Calculated properties

Formula  Space group  Case  Functional  Remark  Theoretical minimum direct energy gap [eV]  expt.
wurtzite gallium phosphide  -  uniaxially strained by -2.4% along [0001], zero transverse strain  LDA  -  1.045  GaP (wurtzite, P63mc): band gap 2.13 eV (nanostructure, 4 K)
HfSnO4  P-4m2  -  HSE06@PBE  -  3.402  -
LaLuAl2O6  I-42m  +3.6% [001] uniaxial strain  HSE06@PBE  -  5.291  -
InGa3O6  Cm  +1.5% biaxial strain in the (001) plane  GLLB-SC  -  3.550  In0.5Ga1.5O3 (alloy, monoclinic beta-Ga2O3 type (dominant), C2/m): band gap 4.55 eV (film)
Y2TaNbO8  C2  +1.5% [010] uniaxial strain  HSE06@PBE  -  5.966  -
HfZrO4  P21/c  -  PBE  -  3.864  -
beta-silicon tetrabromide  -  -0.75% [001] uniaxial strain  HSE06  -  5.392  -
GaAl3As4  Cm  +3% shear strain between [001] and [010]  revPBE+D3(BJ)  -  1.075  unstrained Ga0.25Al0.75As (alloy, F-43m): smallest direct gap 2.42 eV (300 K, Schottky barrier photoresponse)
Sn3SiGe4  Cm  +1% biaxial strain in the (001) plane  PBE0  doubtful: the k-mesh, or the interpolation on it, may be too coarse  0.510  -
SrCaHfZrO6  F-43m  at 6 GPa  r2SCAN  -  4.134  -
MgY2Se4  Fd-3m  -  PBE  -  1.333  -
ordered In0.25Ga0.75N  P3m1  -1% [0001] uniaxial strain  HSE06@PBE  -  1.931  In0.25Ga0.75N (alloy, wurtzite, P63mc): band gap 2.71 eV (film, spectroscopic ellipsometry)
PbHgS2  R3m  -  PBE0@PBE  -  2.407  -
CaSrTi2O6  Amm2  -  revPBE  -  2.381  -
zinc oxide  P4_2/mnm  -  PBE+D3(BJ)  -  0.786  ZnO (P63mc): band gap 3.4 eV (0 K)
Cd2Zn5S6Se  R3m  -  mBJ  -  2.076  -